Calculated properties

Cu2CdMg (#225); r²SCAN; mean atomic volume 15.3 A^3/atom
Cu5Pt (#10); GGA-PBEsol; mean atomic volume 12.0 A^3/atom
AuAg2Y2Ca (#107); r²SCAN; mean atomic volume 23.9 A^3/atom
SnHgCu2Se2STe (#8); vdW-DF3-opt1; mean atomic volume 24.9 A^3/atom
IrCoLuGe2 (#119), (001)-plane biaxial strain: +0.75%; rev-vdW-DF2; mean atomic volume 16.6 A^3/atom
Hf2N2S (#164); PET-MAD-S 1.6 (machine-learned potential); mean atomic volume 14.2 A^3/atom
SnCd2SiP4 (#121); SG4; mean atomic volume 22.7 A^3/atom
β-molybdenum monoboride, (001)-plane biaxial strain: +1.6%; GGA-PBEsol; mean atomic volume 10.4 A^3/atom [measured: unstrained MoB (I41/amd): volume = 10.23 Å³/atom (diffraction)]
ZnAuZrMg (#216); PBEsol+SOC; mean atomic volume 17.7 A^3/atom
Pb3GeSn2 (#156); LAK; mean atomic volume 39.7 A^3/atom
AlCuCo (#107); PET-OMat-S (machine-learned potential); mean atomic volume 11.9 A^3/atom
CoVGe (#194), (0001)-plane biaxial strain: -0.8%; PET-OMAD-S (machine-learned potential); mean atomic volume 12.0 A^3/atom
cubic magnesium peroxide, (001)-plane biaxial strain: -4.5%; r²SCAN; mean atomic volume 8.8 A^3/atom
Y2AsN (#123), under an applied pressure of 2.5 GPa; r2SCAN+rVV10; mean atomic volume 19.4 A^3/atom
ZrYN2 (#123); MACE-MPA-0 (machine-learned potential); mean atomic volume 13.3 A^3/atom
Sb2GeS (#122); BEEF-vdW; mean atomic volume 31.2 A^3/atom
Sn7Ge (Cm), at 6 GPa; r²SCAN; mean atomic volume 30.3 A^3/atom
Ti2Si5C7 (#160); B3LYP; mean atomic volume 11.3 A^3/atom
Zn3CdSe3Te (#8); GGA-PBEsol; mean atomic volume 25.1 A^3/atom
In2TeS (#31); PET-OMAD-S (machine-learned potential); mean atomic volume 27.5 A^3/atom
Ca3Sn2GeTe6 (P1); optB88-vdW; mean atomic volume 32.9 A^3/atom
HfTiCu (I4mm), +1.5% uniaxial strain along [100]; r²SCAN; mean atomic volume 16.9 A^3/atom
SrLaZn2Sb2 (P-3m1); vdW-DF-cx; mean atomic volume 26.6 A^3/atom
SrBaSi (#216); r²SCAN; mean atomic volume 40.1 A^3/atom
Cu2Si (Fm-3m); WC; mean atomic volume 13.7 A^3/atom
Hg8S6TeSe (#6); PET-MAD-S 1.6 (machine-learned potential); mean atomic volume 27.6 A^3/atom
Sn2PtLaSi (#107); HSE; mean atomic volume 22.8 A^3/atom
NbRuRhAl (I-4m2); HSE; mean atomic volume 14.5 A^3/atom
phosphorus mononitride (#1); r2SCAN+D3(BJ); mean atomic volume 20.3 A^3/atom
ZnCuMg (#74); GGA-PBEsol; mean atomic volume 14.7 A^3/atom
Ir3Ru2NiSc6 (#12), +3% axial strain in the [010] direction; GGA-PBEsol; mean atomic volume 16.1 A^3/atom
ZrSnCl6 (#148); HSE; mean atomic volume 29.3 A^3/atom